Computed values

a calculation of Ce³⁺'s light (PBEsol ΔSCF and a learned potential's force constants) predicts that CaFO₈P₃ [P2₁, monoclinic] has a Ce³⁺ emission bandwidth at 300 K (each of the two bands) of 152 meV.
a calculation of Ce³⁺'s light (PBEsol ΔSCF and a learned potential's force constants) gives CaSiN₂ (calcium silicon nitride) [I4̄2d, tetragonal] a Ce³⁺ emission bandwidth at 300 K (each of the two bands) of 173 meV.
a calculation of Ce³⁺'s light (PBEsol ΔSCF and a learned potential's force constants) gives CaClF₆P [P1̄, triclinic] a Ce³⁺ emission bandwidth at 300 K (each of the two bands) of 145 meV.
a calculation of Ce³⁺'s light (PBEsol ΔSCF and a learned potential's force constants) predicts that PbFCl-type CaBrF [P4/nmm] has a Ce³⁺ emission bandwidth at 300 K (each of the two bands) of 191 meV.
a calculation of Ce³⁺'s light (PBEsol ΔSCF and a learned potential's force constants) predicts that Ca₂ClF₁₃P₂ [P1̄, triclinic] has a Ce³⁺ emission bandwidth at 300 K (each of the two bands) of 158 meV.